Calculations on Sb substituting for Ge (site 5 of 6) in Ge6C [C2/m] (1 in 24) with PET-OMAD-S (machine-learned potential) yield a substitution energy of 0.8 eV.
Calculations on Va_V⁰ in hexagonal CrV₂WN₄ [P6̄m2, no. 187] (32 atoms per supercell, pure elements as reference) with DFT-PBEsol yield a formation energy of 3.0 eV.
Calculations on Ge_Si (3-fold site) in monoclinic Sc₃Cu₄Si₄ [C2/m, no. 12] (1 out of 12) with DFT-PBEsol yield a substitution energy of 0.1 eV.
With DFT-PBEsol, we obtain for Se_Na⁰ in tetragonal Na₂BaSiSe₄ [I4̄2m, no. 121] (32 atoms per supercell, pure elements as reference) a formation energy of 3.2 eV.
Calculations on Va_Zn⁰ (next to 8 Rh, 1 Sb and 5 Zn) in tetragonal Rh₄Zn₃Sb [I4/mmm, no. 139] (32 atoms per supercell, pure elements as reference) with DFT-PBEsol yield a formation energy of 2.2 eV.
Calculations on a (112̄0) thin film of LaYCu₂Si₂ (approximately 8 Å thick, indexed in the ordered unit cell, with Ag on the outermost Cu sites) with DFT-HSE06 yield a calculated band gap of 0.0 eV.
With BEEF-vdW, we obtain for trigonal Sr₃VSi₂O₈ [P3̄m1, no. 164] a largest spin moment on one atom of 2.576 μB.
Calculations on the (110) monoclinic BaScTe₃ surface [C2/m, no. 12] (film 11.0 angstroms in thickness) with DFT-PBEsol yield an electron affinity of 2.9 eV.
With DFT-PBEsol, we obtain for Mg_Bi in tetragonal bismuth oxytelluride (Bi₂O₂Te) [I4/mmm, no. 139] (5.56% Mg substitution) a density of states within about 0.4 eV of the Fermi level of 0.129 states/eV per atom.
With DFT-HSE06, we obtain for a (100) slab of orthorhombic cobalt phosphosulfide (CoPS) [Pca2₁, no. 29] (film 8.0 angstroms in thickness) (remark: doubtful: it includes the strain energy of another functional's geometry) a surface energy of 1.4 J/m².
Calculations on hexagonal V₂NAs [P6₃/mmc, no. 194] with OFR2 (remark: doubtful: it includes the strain energy of another functional's geometry) yield a formation energy of -0.9 eV per atom.
Calculations on Va_W⁰ in tetragonal NbW [P4/nmm, no. 129] (32-atom supercell) with DFT-r2SCAN yield a mean outward shift of the defect site's first shell of neighbours of -0.057 Å and a largest shift of a host atom of 0.094 Å.
Calculations on the (010) surface of BaCu2Te2 [Pnma] (6.6 Å film) with DFT-PBEsol yield an electron affinity of 3.0 eV.
Calculations on the (101̄0) trigonal Ti₃Pd₄In₂ surface [P3̄m1, no. 164] (film 7.7 angstroms in thickness) with DFT-r2SCAN yield a work function of 4.2 eV.
With r2SCAN+SOC, we obtain for rhombohedral Sr₃SbO₆ [R3̄, no. 148] a density of states within about 0.4 eV of the Fermi level of 0.840 states/eV per atom.
Calculations on Te substituting for S (site 4 of 4) in MgPb6S7 [P-1] (1 in 14) with PET-OMAD-S (machine-learned potential) yield a substitution energy of 0.8 eV.
With DFT-r2SCAN, we obtain for MgIn2 [Cm] a formation energy of 0.0 eV per atom.
With DFT-HSE06, we obtain for the (010) monoclinic Sr₂AgAl surface [P2₁/m, no. 11] (film 9.3 angstroms in thickness) (remark: doubtful: it includes the strain energy of another functional's geometry) a surface energy of 0.6 J/m².
With DFT-HSE06, we obtain for Cr_Mn in tetragonal MnPtNi₂N [P4/mmm, no. 123] (1 out of 8) (remark: doubtful) a net spin moment of the cell of 12.52 μB.
With rVV10, we obtain for Ga_Hg in orthorhombic MgHg₂S₃ [Imm2, no. 44] (1 out of 10) a calculated widest gap near the Fermi level of 0.528 eV and a calculated gap between filled and empty levels of 0.000 eV.
With DFT-PBEsol, we obtain for LaSO [Cmce] a calculated band gap of 1.4 eV. Experiment gives it a band gap of 2.56 eV (powder, diffuse reflectance).
Calculations on Pb_Pd in cubic PdAl₂ [Fm3̄m, no. 225] (1 out of 16) with optB88-vdW (remark: doubtful: it includes the strain energy of another functional's geometry) yield a substitution energy of 2.6 eV.
Calculations on Va_Cl⁰ in monoclinic ordered AlTeCl₀.₅I₀.₅ [Cm, no. 8] (36-atom supercell) with HSE06+D3(BJ) yield a calculated widest gap near the Fermi level of 1.554 eV, a calculated gap between filled and empty levels of 1.554 eV, a net spin moment of the cell of 1 μB and a largest spin moment on one atom of 0.206 μB.
With DFT-HSE06, we obtain for a (100) slab of tetragonal lanthanum platinum borocarbide (LaPt₂B₂C) [I4/mmm, no. 139] (film 5.8 angstroms in thickness) (remark: doubtful: it includes the strain energy of another functional's geometry) a surface energy of 1.9 J/m².